Calculated properties

Compound	Space group	System	Functional	Remark	Result	expt.
ZnAs$_2$F$_{12}$	P$\bar{1}$	Br at the F position (site 6 of 6), 1 in 36	r2SCAN+D3(BJ)	doubtful: it includes the strain energy of another functional's geometry	energy of substitution 2.74 eV	-
(11$\bar{2}$0) Ti$_2$RhN surface	R$\bar{3}$m	8.7 Å film	r2SCAN	-	density of states within about 0.2 eV of the Fermi energy 0.807 states/eV per atom	-
Cs2AsBr5	I4mm	Va(Br)[0] defect (site 2 of 2), 32-site supercell	r2SCAN	-	M$_{tot}$ per cell 1 μB	-
ZrMo4	I4/m	(100) surface, 14.3 Å film	HSEsol	doubtful: it includes the strain energy of another functional's geometry	surface energy per unit area 2.95 J/m²	-
VNi7	P-6m2	neutral Ni vacancy (site 2 of 3), 24-atom cell	r2SCAN	-	density of states within about 0.4 eV of the Fermi energy 1.475 states/eV per atom	-
(100) Ti$_2$RuCoSi$_2$ surface	Pmn2$_1$	7.6 Å film	r2SCAN+rVV10	-	density of states within about 0.2 eV of the Fermi energy 0.766 states/eV per atom	-
Mg$_2$Zn$_3$Al$_2$	-	thin (010)-oriented layer, about 10 Å thick (on the ordered crystal's own axes), with Hg for the outermost Mg	BEEF-vdW	-	density of states within about 0.2 eV of the Fermi energy 0.385 states/eV per atom	-
TaW$_3$Mo$_4$	Pmmm	-	HSE06	-	density of states within about 0.4 eV of the Fermi energy 0.364 states/eV per atom	-
(001) ZrNi$_4$P$_2$ surface	P4$_2$/mnm	3.5 Å film	r2SCAN	-	surface energy per unit area 2.06 J/m²	-
(001) LiPoO$_2$Br surface	P2$_1$/m	7.2 Å film	r2SCAN	-	electron affinity χ 3.99 eV	-
vanadium aluminum carbide MAX phase	P6$_3$/mmc	Cr at the Al position, 12.5% Cr	r2SCAN	-	density of states within about 0.4 eV of the Fermi energy 0.560 states/eV per atom; spin polarization ratio near the Fermi energy -2.42 %; M$_{tot}$ per cell 2.023 μB; maximum spin magnetic moment on a single atom 3.178 μB	-
BiInSe3	Pnma	-	HSE12s	-	calculated bandgap 1.92 eV	BiInSe3 (alloy, R-3m): band gap 0.85 eV (film, optical)
chalcopyrite zinc silicon arsenide	I$\bar{4}$2d	Mn at the Zn position, 1 in 10	r2SCAN	-	energy of substitution 0.21 eV	-
TiSi (titanium monosilicide)	Cmmm	(010) face, 12.4 Å film	r2SCAN+rVV10	doubtful: it includes the strain energy of another functional's geometry	surface energy per unit area 1.43 J/m²	-
(11$\bar{2}$0) FrZnBi surface	P$\bar{6}$m2	9.4 Å film	PBEsol	-	surface energy per unit area 0.29 J/m²	-
Mg3Hf2TiN6	C2/m	(100) surface, 13.2 Å film	TASK	-	electron affinity χ 1.90 eV	-
CsRbMgCrH$_6$	P3m1	-	LDA	-	V/N 15.4 Å³ per atom	-
HfZrN$_2$O	I4mm	-	HSE06	-	enthalpy of mixing ΔH$_{mix}$ from the I4/mmm end members Hf$_2$N$_2$O and Zr$_2$N$_2$O 0.566 meV atom⁻¹	-
Al$_7$As$_3$Sb$_4$	R3m	-	DD-r2SCANH	-	calculated largest eigenvalue gap in the neighborhood of the Fermi level 1.350 eV; calculated highest occupied to lowest unoccupied eigenvalue gap 1.350 eV	-
chalcopyrite CdSnAs2	I-42d	Pb substituting for Sn, 1 in 8	r2SCAN	-	a-axis lattice constant 6.165 Å; c lattice constant 12.04 Å; doped-site bond distance d$_{avg}$, averaged over the 4 nearest neighbours 2.710 Å; atomic volume change ΔΩ/Ω$_0$ 0.698 %	-
Ga4As3Sb	Pmm2	Se substituting for As (site 1 of 2), 1 in 12	SCAN+rVV10	doubtful: it includes the strain energy of another functional's geometry	energy of substitution 0.46 eV	-
mullite-type Bi$_2$Al$_4$O$_9$	-	-	MACE-MPA-0 (machine-learned potential)	-	formation energy per atom -2.61 eV atom⁻¹	-
Ti2Pd3In	P-3m1	Sc substituting for Ti (next to 3 In, 8 Pd and 3 Ti), 1 in 12	r2SCAN+SOC	-	energy of substitution -0.94 eV	-
D03 Cu$_3$Al	-	Ru at the Al position, 1 in 8	MS-B86bl	doubtful: it includes the strain energy of another functional's geometry	energy of substitution 2.09 eV	-